First-principles data

With r²SCAN, we obtain for Ti8RhCu3 (#123) a mean atomic volume of 15 Å3/atom.

With r²SCAN, we obtain for Sr4CoNbO8 (#65) a mean atomic volume of 13 Å3/atom.

With r²SCAN, we obtain for Li5PS (#123) a mean atomic volume of 14 Å3/atom.

With r²SCAN, we obtain for antiperovskite Mn4N (Pm-3m) a mean atomic volume of 13 Å3/atom. When it is measured, the volume is 11.57 Å³/atom (diffraction).

With GGA-PBEsol, we obtain for Cr7Re6 (#166) a mean atomic volume of 13 Å3/atom.

Calculations on TiRe2 (#139) with r²SCAN yield a mean atomic volume of 15 Å3/atom.

With r²SCAN, we obtain for SrTa2N4 (#63) a mean atomic volume of 13 Å3/atom.

With PBE0, we obtain for scheelite-type BaMoO4 a mean atomic volume of 17 Å3/atom. Measurements on it find a volume of 16.67 Å³/atom (298 K, diffraction).

With r²SCAN, we obtain for ordered PbZr0.5Ti0.5O3 (#107) a mean atomic volume of 14 Å3/atom.

With r2SCAN+rVV10, we obtain for Gd2Rh2Hg (#127) a mean atomic volume of 21 Å3/atom.

With r2SCAN+rVV10, we obtain for monoclinic K2TeBr6 (P21/c) a mean atomic volume of 33 Å3/atom. In the lab, it shows a volume of 33.61 Å³/atom (diffraction).

Calculations on ZrP2 (#62) with r²SCAN yield a mean atomic volume of 17 Å3/atom. In the lab, it shows a volume of 16.69 Å³/atom (diffraction).

Calculations on EuHg3 (#194) with r²SCAN yield a mean atomic volume of 26 Å3/atom.

With r2SCAN+rVV10, we obtain for BiScO3 (#161) a mean atomic volume of 14 Å3/atom. In the lab, BiScO3 (C2) shows a volume of 13.73 Å³/atom (diffraction).

With r²SCAN, we obtain for HfNiAl (P-62m) a mean atomic volume of 15 Å3/atom.

Calculations on P4S5 (#11) with r2SCAN+D4 yield a mean atomic volume of 23 Å3/atom. Experiment gives it a volume of 23.20 Å³/atom (diffraction).